1. ordered In0.75Ga0.25Se, nanosheet, uniaxial ΔL/L_0 = +1.2% along the in-plane direction orthogonal to a shortest lattice vector: HSE06@PBE calculated smallest direct gap 2.093 eV
2. Pb3STe2 (I4/mmm, no. 139), [001] axis strained by +2.4%, remaining dimensions unchanged: HSE06@PBE calculated smallest direct gap 0.421 eV
3. Al2CS (R3m, no. 160), under biaxial strain of -2.4% in the (0001) plane: DFT-PBEsol calculated band gap 0.59 eV
4. Li4AgF5 (R-3m): PET-MAD-S 1.6 (machine-learned potential) lowest optical phonon at the zone centre (negative if imaginary) 56.53 cm⁻¹
5. Si3Ge5 (Pm): DFT-HSE06 calculated smallest direct gap 1.008 eV
6. D022 ZrAl3 (I4/mmm): DFT-PBE volume 17.7 Å³ per atom
7. bcc elemental tantalum: DFT (LDA) lattice constant a 3.261 Å, density 17.33 g/cm³, mean distance to the nearest neighbour 2.824 Å; vs observed: a = 3.3 Å (cubic), density 16.6 g/cm³ (bulk)
8. Rb2NaFeF6 (Fm-3m): PBE+U volume 16.0 Å³ per atom; vs observed: volume 15.15 Å³/atom (293 K, diffraction)
9. Al2NP (P3m1, no. 156), (11-20) plane strained biaxially by +2%, remaining dimensions unchanged: DFT-PBE lowest optical phonon at the zone centre (negative if imaginary) 146.9 cm⁻¹
10. magnesium metagermanate (R32, no. 155): PBE0@PBE calculated band gap 5.54 eV; vs observed: MgGeO3 (Pbca): optical gap 5.68 eV (polycrystal, 295 K, diffuse reflectance)
11. GeSi3O8 (Immm): DFT-PBEsol calculated band gap 3.87 eV
12. In (Pm-3m): DFT-PBE (remark: doubtful) volume 28.9 Å³ per atom; vs observed: In (I4/mmm): volume 26.02 Å³/atom (diffraction)
13. Ti3NbIrCu5 (Amm2, no. 38), at p = 8 GPa: DFT (LDA) density of states within about 0.2 eV of the Fermi level 0.570 states/eV per atom
14. CaSrHf2O6 (Amm2, no. 38): DFT-PBEsol hole mass (harmonic mean over directions) 1.265 m_e
15. Ag2PdAl (P3m1), at 2.5 GPa: DFT-PBEsol density of states within about 0.2 eV of the Fermi level 0.321 states/eV per atom
16. ScB5N6 (R32, no. 155), at p = 1 GPa: DFT (LDA) electron effective mass 0.65 electron masses